Ta2Nb3Hg (#65); HSE; calculated bandgap energy: 0.00 eV
NaYSSe (R3m); GGA-PBEsol; min. optical phonon freq. at Γ (imag. as negative): 124.2 cm⁻¹
PuRh3 (#221), +2.4% biaxial strain in the (111) plane; PET-OMat-S (machine-learned potential); atomic volume: 16.9 Å3/atom [observed: unstrained PuRh3 (Pm-3m): volume 16.11 Å³/atom (diffraction)]
ordered Li0.5Na0.5IrO3 (#146); GGA-PBEsol; electronic density of states near the Fermi level (within about 0.2 eV): 0.573 states/eV per atom